DFT (PBE) run on Zn4InGaO7 (space group P63/mmc) finished: cell volume per atom = 12 Å3/atom
rev-vdW-DF2 run on CoCuO4 (space group Amm2) finished: formation energy from the elements = -0.6 eV/atom
DFT (PBEsol) run on ordered Hf0.4Zr0.4Ti0.2N (space group Immm) finished: d_max from Ti to its first coordination shell = 2.238 Å
DFT (PBE) run on TiCrN2 (space group P4/mmm) finished: average DOS within approximately ±0.2 eV of the Fermi level = 0.343 states/eV per atom, average Fermi velocity = 5.406 10⁵ m/s, near-EF spin polarization = -14.21 %, maximum site-projected spin moment = 2.312 Bohr magnetons
SCAN run on Hf3Nb3C4 (space group P3m1), at 4 GPa finished: average DOS within approximately ±0.2 eV of the Fermi level = 0.561 states/eV per atom
GW (G₀W₀@PBE) run on rocksalt SrTe (space group Fm-3m), -1.2% uniaxial strain along [001] finished: calculated band gap = 2.9 eV [experiment: unstrained SrTe (Fm-3m): smallest direct gap 3.6 eV (optical spectroscopy)]
optB88-vdW run on MoSnTe4 (space group P-6m2) finished: cell volume per atom = 30 Å3/atom
DFT (r2SCAN) run on GaLu3O6 (space group R3), on the lattice of GaSc3O6 finished: calculated minimum direct energy gap = 5.099 eV